Calculated properties

At the PBE level, a neutral tin vacancy defect (Vac_Sn) in Sn2SeTe (#166) (pure-element reservoirs, 28-atom supercell) (remark: doubtful: it includes the strain energy of another functional's geometry) shows an E_form of 0.08 eV.

At the PET-MAD-S 1.6+D3(BJ) (machine-learned potential) level, a free-standing 2D crystal of WSTe (#186) (1 monolayer) shows a cleaving energy of 0.48 J m⁻².

Experiment gives Al0.2Ga0.8As (alloy, F-43m) a band gap of 1.7 eV (film, host layers of quantum well solar cell). At the PBE level, AlGa4As5 (100) (#44) (slab thickness = 8.1 Å) shows a calculated minimum vertical band gap of 1.075 eV.

At the optB88-vdW level, a neutral H interstitial in Pb5Sn2S4Se3 (C2) (28-atom cell, from the pure elements) (remark: doubtful: it includes the strain energy of another functional's geometry) shows an E_form of 1.80 eV.

In experiments on PbI2 (P63mc), the volume is 41.84 Å³/atom (diffraction). At the r2SCAN+D3(BJ) level, 4H-PbI2 (P63mc) shows a volume per atom of 43.0 Å3/atom.

According to PBEsol, ZnCd3TeS3 (#160) has a calculated band gap of 0.72 eV.

When bulk GaLiS2 (Pna21) is measured, the band gap is 3.93 eV (300 K, optical absorption). At the HSE06@PBE level, beta-NaFeO2-type GaLiS2 (010) (slab thickness = 7.9 Å) shows a calculated minimum vertical band gap of 4.030 eV.

At the LDA level, a free-standing 2D crystal of BiSbSe3 (#160) (2L) shows an ionization potential (IP) of 5.42 eV.

According to MACE-MPA-0+D3(BJ) (machine-learned potential), a free-standing 2D crystal of Sn2TiS4Se2 (#8) (1 monolayer) has a cleaving energy of 0.46 J m⁻².

According to PBE, M'-type TaYO4 (010) (slab thickness = 10.8 Å) (remark: doubtful: it includes the strain energy of another functional's geometry) has a surface energy σ of 0.62 J m⁻².

According to PET-OMat-S+D3(BJ) (machine-learned potential), a free-standing 2D crystal of WS2 (#194) (1 monolayer) has a cleaving energy of 0.52 J m⁻².

According to LDA (VWN), substitutional tantalum on the tungsten site (Ta_W) in MoWN2 (#26) (with 25% tantalum) has an electronic density of states near the Fermi level (within about 0.4 eV) of 0.411 states/eV per atom.

According to LDA, neutral tellurium on the selenium site (Te_Se) in BiTlSeTe (#160) (28-atom supercell) has a calculated widest band gap in the vicinity of the Fermi level of 0.260 eV and a calculated energy gap between occupied and unoccupied states of 0.260 eV.

According to r²SCAN, substitutional oxygen on the hydrogen site (O_H) in ε-TiH2 (with 6.25% oxygen) has an electronic density of states near the Fermi level (within about 0.4 eV) of 0.425 states/eV per atom.

According to PBE, a free-standing 2D crystal of SnGeSeTe (#26) (1 monolayer) (remark: doubtful) has a conduction band minimum below the vacuum level of 3.32 eV.

At the PBE level, Mg6SbAs3 (#8) shows a K_0 of 40 GPa.

At the PBEsol level, a (100)-oriented slab of CoIrGeSi (thickness: approx. 14 Å, indexing: ordered cell, substitution: Ta for outermost Ge) shows a vacuum work function of 4.19 eV.

According to rev-vdW-DF2, In2AsSb (100) (#31) (slab thickness = 4.5 Å) has a conduction band minimum below the vacuum level of 3.96 eV.

According to PBE, the (111) surface of Mg3Sc (Pm-3m) (10.3 Å film) has an electronic density of states near the Fermi level (within about 0.2 eV) of 0.955 states/eV per atom.

At the PBE+D3(BJ) level, AlGa5SbP5 (#8) (remark: doubtful: it includes the strain energy of another functional's geometry) shows a formation energy referenced to the Cm phases of Ga5AlSb6 and Ga5AlP6 of 33.52 meV/atom.

At the rev-vdW-DF2 level, a free-standing 2D crystal of W2SSe2Te (#8) (2L) (remark: doubtful) shows a conduction band minimum below the vacuum level of 3.55 eV.

At the PBEsol level, the (11-20) surface of Ga3Al2As5 (R3m) (6.0 Å film) shows a surface energy σ of 0.78 J m⁻².

Measurements on HfO2 (phase not stated) find an electron affinity of 2.5 eV. At the HSE03 level, the (010) surface of monoclinic HfO2 (P21/c) (7.8 Å film) shows a conduction band minimum below the vacuum level of 1.81 eV.

At the LDA level, substitutional phosphorus on the selenium site (P_Se) (site 1 of 4) in Mo3SSe4Te (#8) (1/12 substitution) shows a calculated widest band gap in the vicinity of the Fermi level of 0.399 eV and a calculated energy gap between occupied and unoccupied states of 0.000 eV.

According to revTPSS, Mn2Ba2OSe2F2 (100) (#139) (slab thickness = 4.2 Å) has an ionization potential (IP) of 4.11 eV.

According to r²SCAN, NiAs-type CrSb (11-20) (#194) (slab thickness = 8.0 Å) has a net magnetic moment μ of 1.55 Bohr magnetons per atom.

According to MACE-MPA-0 (machine-learned potential), half-Heusler CoZrSb (110) (slab thickness = 8.6 Å) has a surface energy σ of 1.53 J m⁻².

At the optB88-vdW level, a free-standing 2D crystal of BiSnSbTe4 shows a conduction band minimum below the vacuum level of 3.74 eV.

According to PBEsol, SnZnCdNi (11-20) (#156) (slab thickness = 8.4 Å) has a nearest-neighbor distance averaged over all atoms of 2.475 Å, a film thickness measured between the outermost atomic centers of 6.585 Å and a min. internuclear distance of 2.404 Å.

According to PET-MAD-S 1.6 (machine-learned potential), neutral gold on the copper site (Au_Cu) in CuAu6 (#166) (supercell of 28 atoms, under copper-rich conditions) has an E_form of 0.05 eV.

According to LDA, a free-standing 2D crystal of Mn2CrO6 has a net magnetic moment μ of 0.89 Bohr magnetons per atom.

At the PET-MAD-S 1.6 (machine-learned potential) level, the (10-10) surface plane of hexagonal diamond (C) (10.8-Å-thick slab passivated with hydrogen) shows a γ (relative to bulk and molecular H2) of -0.646 J m⁻².